Task: estimate the an optimally tuned hybrid (PBE-based) result for Li7NbO6 [R3].
Answer: tuned short-range Hartree–Fock exchange fraction 28.5 % and Wannier function spread (tuning orbital) 1.02 Å²

Task: estimate the PBEsol, for the best-conducting or the mean polarisation result for K3C4S [R-3m] (wavelength: 1064, thickness: 10).
Answer: energy of the first plasmon for the polarisation of highest conductivity or averaged over polarisations 1.66 eV

Q: What does r²SCAN, at 300 K with vibrations give for Hf2Ti2Al3 [P6/mmm]?
A: The vibrationally corrected r²SCAN volume at 300 K is 17.72 Å³ per atom.

Q: What does r²SCAN's bands fitted to HSE06's (with spin-orbit coupling) give for BeTe [F-43m]?
A: The Eg of the adopted band structure in HSE06 with spin-orbit interaction is 2.39 eV.

Task: estimate the a fit to the RPA's screening (on r²SCAN's bands) result for CuAl2Si2As5 [C2].
Answer: screening wave vector 1.20 Å⁻¹

Task: estimate the r2SCAN result for Rb2Ba3Ta2W2O15 [P-3m1].
Answer: net magnetization 0.0 μB per atom

Q: What does r²SCAN+rVV10 give for MgZrTe2IBr [P3m1]?
A: The net magnetization is 0.0 μB per atom.

Q: What does r2SCAN give for HgAl2GeSb4 [I-4]?
A: The computed band gap is 0.0 eV.

Task: estimate the r²SCAN+rVV10 result for the (110) surface of Mg4Ag3AuSb4 [I-4c2].
Answer: surface energy σ 0.7 J m⁻²

Q: What does Boltzmann equation in r²SCAN+rVV10 give for WB2S4 [P-3m1] (temperature: 300)?
A: The orientation-averaged phonon thermal conductivity at 300 K from r²SCAN Boltzmann transport calculations is 131.21 W/m·K, the mean phonon Γ/ω (r2SCAN+vdW, 300 K) is 0.2 % and the wave-like tunneling fraction of the lattice thermal conductivity at 300 K from the Boltzmann transport equation with r2SCAN is 0.00 %.

Q: What does HSE06 give for AgGaSi2P4 [I-4]?
A: The computed band gap is 1.9 eV.

Measurements on Zr5Al3 (I4/mcm) find a formation enthalpy of -384 kJ/mol, or -0.4975 eV/atom (Knudsen effusion).
Task: estimate the PBEsol result for Zr5Al3 [I4/mcm].
Answer: E_f -0.4 eV per atom